Calculated properties

crystal & space group & method & V/N [Å³ per atom] & experimental value \\
\hline
Pd$_4$W & I4/mmm & LDA & 14 & - \\
ordered Si$_{1.5}$Ge$_{1.5}$N$_4$ & R$\bar{3}$m & PBEsol & 9 & - \\
CrS2 & Pa-3 & PBEsol & 15 & - \\
fluorite-type CuAl$_2$ & - & r2SCAN & 16 & CuAl2 (I4/mcm): volume = 14.96 Å³/atom (diffraction) \\
L10 AuCu & P4/mmm & r²SCAN+SOC & 14 & volume = 14.39 Å³/atom (diffraction) \\
RhZnF$_6$ & R$\bar{3}$ & PBEsol & 12 & - \\
CaWO4 & P2/c & PBEsol & 13 & CaWO4 (I41/a): volume = 13.04 Å³/atom (298 K, diffraction) \\
PtLaSiN & P4/nmm & PBEsol & 16 & - \\